Formula & Symmetry & Case & Theory & Result & expt. \\
\hline
Pb4Hg4S7Se & P3m1 & - & r²SCAN & volume per atom 30.9 Å³ per atom & - \\
L12 ScIr3 & Pm-3m & at 2 GPa & HSE & average DOS within approximately ±0.2 eV of the Fermi level 0.785 states/eV per atom; Fermi velocity averaged over the Fermi surface 4.609 10⁵ m/s; isotropic shear modulus μ (Hill approximation) 150.5 GPa; modulus of elasticity (Hill average) 382.9 GPa; c11 408.9 GPa; c12 216.2 GPa & - \\
PtBi2 & C2/m & - & SevenNet-l3i5 (machine-learned potential) & volume per atom 26.6 Å³ per atom & PtBi2 (Pa-3): volume 25.09 Å³/atom (diffraction) \\
BaCa2Cu2In2 & No. 166 & - & optPBE-vdW & average DOS within approximately ±0.2 eV of the Fermi level 0.854 states/eV per atom & - \\